crystal & space group & theory & mean atomic volume [Å^3/atom] & experiment \\
\hline
Sr$_{4}$Ag & Fmmm & r2SCAN & 44.7 & - \\
LiGaPb$_{2}$O$_{6}$ & P$\bar{3}$1m & PBEsol & 11.8 & - \\
AuCu4Mg2Zn2 & Imm2 & r2SCAN & 14.1 & - \\
Se$_{2}$Te & C2 & rev-vdW-DF2 & 27.5 & - \\
TiAuZn$_{2}$ & P4/mmm & PBEsol & 15.2 & - \\
ordered ZnTe$_{0.25}$Se$_{0.75}$ & R$\bar{3}$m & PET-MAD-S 1.6+D3(BJ) (machine-learned potential) & 23.7 & - \\
In$_{6}$GaP$_{3}$Sb$_{4}$ & Cm & PBEsol & 29.4 & - \\
Ti$_{2}$CO & P4/mmm & WC & 9.7 & - \\
yttrium fluoroselenide (YSeF) & P6$_{3}$/mmc & PBEsol & 17.8 & YSeF (Pnma): volume 21.28 Å³/atom (diffraction) \\
Ru$_{4}$Co$_{3}$Ir$_{5}$ & C2 & r2SCAN & 13.2 & - \\
Cu$_{2}$HgSnSe$_{3}$Te & Cm & PBEsol & 25.5 & - \\
Sr$_{2}$PtZn & Amm2 & PET-MAD-S 1.6 (machine-learned potential) & 28.1 & - \\